First-principles data

| Crystal | Space group | Case | Method | Remark | Result | experiment |
|---|---|---|---|---|---|---|
| TiNb3Se8 | P-3m1 | on the lattice of TiNb3S8 | DFT (LDA) | - | N(E) within ~0.4 eV of EF 0.484 states/eV per atom | - |
| Ba3IrO6 | No. 225 | - | DFT-PBEsol | - | formation energy per atom -2.05 eV/atom | - |
| B6Sr | No. 221 | - | PET-OMat-S (machine-learned potential) | - | formation energy per atom -0.44 eV/atom | formation enthalpy -50.4 kcal/mol, or -0.312 eV/atom (298 K) |
| Al2Au3GaHf3Zn3 | No. 2 | - | r2SCAN+SOC | doubtful: it includes the strain energy of another functional's geometry | formation energy per atom -0.42 eV/atom | - |
| In3S4Se2Y3 | No. 1 | - | DFT (LDA) | doubtful: it includes the strain energy of another functional's geometry | formation energy per atom -1.42 eV/atom | - |
| Mg2Se5SnSr2 | No. 107 | - | DFT-r2SCAN | - | formation energy per atom -1.51 eV/atom | - |
| C2CoLa | No. 76 | in the LaRuC2 lattice | DFT-r2SCAN | doubtful: the gap is so narrow that the bands may be crossed or inverted | calculated Eg 0.07 eV | - |
| O8S2Sn | No. 12 | P = 2 GPa | DFT (LDA) | - | conduction-band effective mass 0.75 m0 | - |
| C14H16Ag2N6O8 | No. 2 | - | r2SCAN+D3(BJ) | - | mean atomic volume 9.8 Å^3/atom | volume 10.18 Å³/atom (153 K, diffraction) |
| Al3In2N4P | No. 119 | - | PET-OMAD-S (machine-learned potential) | - | K0 144 GPa | - |
| LaO4Rb2Y | No. 10 | - | SevenNet-l3i5+D3(BJ) (machine-learned potential) | - | mean atomic volume 18.3 Å^3/atom | - |
| AlCu5Pt | No. 160 | - | DFT-r2SCAN | - | N(E) within ~0.2 eV of EF 0.344 states/eV per atom | - |
| FeIn3 | No. 136 | - | DFT-HSE06 | doubtful: a missing or small moment may come from starting with too little spin, or none | calculated smallest valence-to-conduction band gap at the same k-point 0.862 eV; Voigt–Reuss–Hill shear modulus 54.63 GPa; Hill-averaged Young's modulus 135.8 GPa; elastic stiffness c11 159.9 GPa; elastic stiffness c12 52.82 GPa; elastic stiffness c13 62.47 GPa | - |
| hcp Gd | P63/mmc | - | DFT (LDA) | - | net magnetic moment μ 7.39 μB/atom | saturation moment per atom 7.63 μB (0 K) |
| AsC2Ti3 | No. 194 | -1% (10-10) biaxial strain | PET-OMAD-S (machine-learned potential) | - | mean atomic volume 11.7 Å^3/atom | - |
| Be2Zn5S5Se2 | R3m | - | PET-OMat-S (machine-learned potential) | without LO-TO splitting | highest phonon wavenumber at q = 0 (without LO–TO splitting) 587 cm⁻¹ | - |
| ZrV2C | Cmcm | -1.2% biaxial strain in the (010) plane | v2-sregTM | - | calculated Eg 0.00 eV | - |
| FeGdGe2 | No. 63 | - | DFT-r2SCAN | doubtful: it relaxed to a cell whose proportions differ from the given one's by over 8% | N(E) within ~0.2 eV of EF 0.471 states/eV per atom; spin polarization near the Fermi level -27.53 %; largest on-site spin moment 7.119 μB | - |
| Sc2BiSbSe6 | Cm | +4.5% shear strain between [001] and [010] | rVV10 | - | conduction-band effective mass 0.40 m0 | - |
| CeAu2Si2 | I4/mmm | - | OFR2 | - | mean atomic volume 18.7 Å^3/atom | volume 19.16 Å³/atom (diffraction) |
| Ba2BiN4V | No. 99 | - | PET-MAD-S 1.6 (machine-learned potential) | - | mean atomic volume 17.8 Å^3/atom | - |
| W2ZrS5Te | P3m1 | - | GFN1-xTB (tight binding) | doubtful: it relaxed to a cell whose proportions differ from the given one's by over 8% | mean atomic volume 18.6 Å^3/atom | - |
| C3Hf4O | No. 166 | - | DFT-r2SCAN | - | formation energy per atom -1.54 eV/atom | - |
| PtNi2CuGa4 | P4mm | - | DFT-PBEsol | - | N(E) within ~0.2 eV of EF 0.366 states/eV per atom | - |
| LaAgZn2 | Fm-3m | - | DFT-PBEsol | - | K0 74 GPa | - |
| CdHgS3Zn | No. 156 | - | GW (G0W0@PBEsol) | - | calculated Eg 1.03 eV | - |
| β-Al2O5Ti | No. 63 | -1% uniaxial strain parallel to [001] | rigid-ion Morse (force field) | doubtful: it relaxed to a cell whose proportions differ from the given one's by over 8% | strain-induced change in total energy 0.551 meV per atom; uniaxial stress (tension positive) -1.779 GPa | - |
| Pd6InSb | P4/mmm | - | TPSS | doubtful: it includes the strain energy of another functional's geometry | formation energy per atom -0.47 eV/atom | - |
| Co3Fe2Mn5 | No. 123 | -1% (100) biaxial strain | DFT-PBEsol | - | cell parameter along the c axis 13.86 Å; density ρ 8.640 g/cc; average nearest-neighbor distance 2.408 Å; minimum first-shell coordination distance d_min of Fe 2.399 Å; first-shell Fe bond distance (max.) 2.404 Å; lattice strain perpendicular to the (100) planes 1.253 % | - |
| C2N2S3 | Pnma | at 2 GPa | HSE06+D3 | - | calculated Eg 3.61 eV | - |
| Mg2Ir3Ga | R-3m | on the lattice of Mg2Co3Ga | DFT-HSE06 | - | N(E) within ~0.2 eV of EF 0.619 states/eV per atom; Voigt–Reuss–Hill shear modulus 38.92 GPa; Hill-averaged Young's modulus 110.6 GPa; elastic stiffness c11 396.2 GPa; elastic stiffness c12 338.3 GPa; elastic stiffness c13 134.1 GPa | - |
| L12-ordered Au3Cu | - | - | r2SCAN+D3(BJ) | - | average Fermi velocity 9.054 10⁵ m/s | - |